When galena (PbS) is calculated with hybrid DFT (HSE06), the computed band gap is 0.61 eV. Measurements on it find a band gap of 0.41 eV (direct).

When the (11-20) surface of ZnSiN2 (R3m) (4.6 Å film) is calculated with DFT (PBEsol), the computed band gap is 1.05 eV.

When the (100) surface of MgCd2Zn3O6 (C2) (5.1 Å film) is calculated with DFT (r2SCAN), the computed band gap is 1.65 eV.

When Nb3CN2 (C2/m) is calculated with DFT (LDA), the computed band gap is 0.00 eV.

When the (001) surface of rock-salt ZrC (11.8 Å film) is calculated with DFT (LDA), the computed band gap is 0.00 eV.

We ran SCAN on CsPbI3 (P4/mbm) and found that its computed band gap is 1.80 eV.

When the (0001) surface of hexagonal diamond Si (12.6 Å film, hydrogen-capped) is calculated with DFT (PBEsol), the computed band gap is 0.60 eV. In experiments on bulk Si (4-layer polytype, P63/mmc), the band gap is 1.2 eV (optical transmission).

When BeCl2 (P-3m1) is calculated with hybrid DFT (HSE06), the computed band gap is 7.27 eV.

We ran DFT (PBE) on the (110) surface of face-centered cubic Co (15.0 Å film) and found that its computed band gap is 0.00 eV. Measurements on bulk Co (A1, Fm-3m) find a band gap of 0 eV (metallic, no gap).

We ran DFT (PBE) on the (110) surface of rock-salt ScN (9.6 Å film) and found that its computed band gap is 0.48 eV. In the lab, bulk ScN (Fm-3m) shows a band gap of 0.9 eV.

We ran HSE03 on the (11-20) surface of BiTlSe2 (R-3m) (10.8 Å film) and found that its computed band gap is 0.36 eV.

When a two-dimensional (2D) nanosheet of ReAgLiI6 (R3) (1 layer) is calculated with rev-vdW-DF2, the computed band gap is 0.37 eV.

When the (110) surface of TiRu (Pm-3m) (6.4 Å film) is calculated with DFT (PBEsol), the computed band gap is 0.00 eV. When bulk TiRu (B2, Pm-3m) is measured, the band gap is 0 eV (a metal, no gap).

We ran DFT (PBE) on AgInSeS (I212121) (remark: doubtful: the gap is so narrow that the bands may be crossed or inverted) and found that its computed band gap is 0.14 eV.

We ran PBE0@PBE on InP and found that its computed band gap is 1.76 eV. Experimentally, it has a band gap of 1.35 eV (300 K).

When InZr2N3 (Immm) is calculated with PW91, the computed band gap is 0.00 eV.